Calculated properties

Formula  Symmetry  Theory  V/N [Å3/atom]  lab value
Li4(BH4)(NH2)3  No. 199  hybrid DFT (HSE06)  8  volume 8.46 Å³/atom (293 K, diffraction)
BaMg27B48  No. 189  DFT (r2SCAN)  11  -
Si39BC39As  No. 1  DFT (r2SCAN)  10  -
BaNb3O6  No. 182  DFT (r2SCAN)  15  BaNb3O6 (R3m): volume 13.19 Å³/atom (diffraction)